{"formula": "ScNbSn4", "sg": "#97", "xc": "MACE-MPA-0 (machine-learned potential)", "average volume per atom [A^3/atom]": 23.7}
{"formula": "Pb3SnSe4", "sg": "#123", "xc": "SevenNet-0 (machine-learned potential)", "average volume per atom [A^3/atom]": 29.5}
{"formula": "FeB-type HfSi", "case": "-2% uniaxial strain along [100]", "xc": "rev-vdW-DF2", "average volume per atom [A^3/atom]": 16.9, "observed": "unstrained HfSi (Pnma): volume = 16.97 Å³/atom (diffraction)"}
{"formula": "InGa2Sb3", "sg": "#156", "case": "at 1.5 GPa", "xc": "PET-MAD-S 1.6 (machine-learned potential)", "average volume per atom [A^3/atom]": 30.0}
{"formula": "AlCu", "sg": "#166", "case": "-0.5% biaxial strain in the (10-10) plane", "xc": "PBE", "average volume per atom [A^3/atom]": 14.0, "observed": "unstrained AlCu (C2/m): volume = 14.03 Å³/atom (diffraction)"}
{"formula": "CoNi3Si8", "sg": "#65", "case": "-0.5% biaxial strain in the (001) plane", "xc": "WC", "average volume per atom [A^3/atom]": 12.9}
{"formula": "W4Mo", "sg": "C2/m", "case": "+0.8% biaxial strain in the (100) plane", "xc": "PET-OMat-S (machine-learned potential)", "average volume per atom [A^3/atom]": 16.3}
{"formula": "PbGe4S5", "sg": "#139", "xc": "vdW-DF-C09", "average volume per atom [A^3/atom]": 21.4}
{"formula": "TaPtGe", "sg": "#129", "case": "at 4 GPa", "xc": "r2SCAN", "average volume per atom [A^3/atom]": 16.6}
{"formula": "PtNi3Al4", "sg": "#123", "xc": "optB88-vdW", "average volume per atom [A^3/atom]": 13.0}
{"formula": "NaTlZn2F6", "sg": "#25", "xc": "PBE", "average volume per atom [A^3/atom]": 14.2}
{"formula": "GdScO3", "sg": "Pnma", "xc": "PET-OMat-S (machine-learned potential)", "average volume per atom [A^3/atom]": 12.8, "observed": "volume = 12.47 Å³/atom (diffraction)"}
{"formula": "BaSrHfSnO6", "sg": "#47", "xc": "MACE-MPA-0 (machine-learned potential)", "average volume per atom [A^3/atom]": 14.4}
{"formula": "IrCoSi4", "sg": "R-3m", "case": "at 1.5 GPa", "xc": "CHGNet 0.3.0 (machine-learned potential)", "average volume per atom [A^3/atom]": 13.9}
{"formula": "BaCaTi2O6", "sg": "#123", "case": "at 8 GPa", "xc": "PBE", "average volume per atom [A^3/atom]": 11.9}
{"formula": "Pt3Ag", "sg": "#65", "case": "-1% uniaxial strain along [001]", "xc": "PET-OMat-S (machine-learned potential)", "average volume per atom [A^3/atom]": 15.9, "observed": "unstrained Pt3Ag (Pm-3m): volume = 14.83 Å³/atom (diffraction)"}
{"formula": "gray Se", "xc": "PBEsol+D3(BJ)", "remark": "doubtful: it relaxed to a cell whose proportions differ from the given one's by over 8%", "average volume per atom [A^3/atom]": 22.2, "observed": "volume = 27.26 Å³/atom (diffraction)"}
{"formula": "Pb3SnTi2O9", "sg": "P4/mmm", "xc": "SevenNet-l3i5 (machine-learned potential)", "average volume per atom [A^3/atom]": 13.0}
{"formula": "CrTiCN", "sg": "#123", "xc": "PBEsol", "average volume per atom [A^3/atom]": 8.9}
{"formula": "Ti3C2Si", "sg": "#194", "xc": "PBEsol", "average volume per atom [A^3/atom]": 11.8, "observed": "volume = 11.96 Å³/atom (diffraction)"}
{"formula": "gamma-Li3AsO4", "xc": "SevenNet-0+D3(BJ) (machine-learned potential)", "average volume per atom [A^3/atom]": 10.8}
{"formula": "NbWMoSi6", "sg": "#42", "xc": "PBEsol", "average volume per atom [A^3/atom]": 13.7}
{"formula": "Ti3NiO6", "sg": "#146", "xc": "CHGNet 0.3.0 (machine-learned potential)", "average volume per atom [A^3/atom]": 10.5}
{"formula": "InGa2As2Sb", "sg": "#156", "case": "-1.2% uniaxial strain along [1-100]", "xc": "MACE-MPA-0 (machine-learned potential)", "average volume per atom [A^3/atom]": 27.8}
{"formula": "BaPt5", "sg": "#191", "case": "-0.5% biaxial strain in the (0001) plane", "xc": "MACE-MPA-0 (machine-learned potential)", "average volume per atom [A^3/atom]": 19.8}
{"formula": "Ge6Si5C", "sg": "P3m1", "case": "-0.8% biaxial strain in the (11-20) plane", "xc": "SevenNet-0 (machine-learned potential)", "average volume per atom [A^3/atom]": 20.1}
{"formula": "MgZnTe2", "sg": "P3m1", "xc": "MACE-MPA-0 (machine-learned potential)", "average volume per atom [A^3/atom]": 32.3}
{"formula": "Ni6MgAlC2", "sg": "#123", "xc": "PBE", "average volume per atom [A^3/atom]": 10.9}
{"formula": "MgZnO2", "sg": "P3m1", "case": "+2.4% biaxial strain in the (0001) plane", "xc": "rigid-ion Morse (force field)", "average volume per atom [A^3/atom]": 11.8}
{"formula": "BiMnO3", "sg": "P4mm", "xc": "PBE", "average volume per atom [A^3/atom]": 12.6}
{"formula": "AlB2P3", "sg": "#156", "case": "+0.5% uniaxial strain along [0001]", "xc": "PET-OMAD-S (machine-learned potential)", "average volume per atom [A^3/atom]": 14.2}
{"formula": "Y2GaN3", "sg": "#156", "xc": "SevenNet-l3i5 (machine-learned potential)", "average volume per atom [A^3/atom]": 16.3}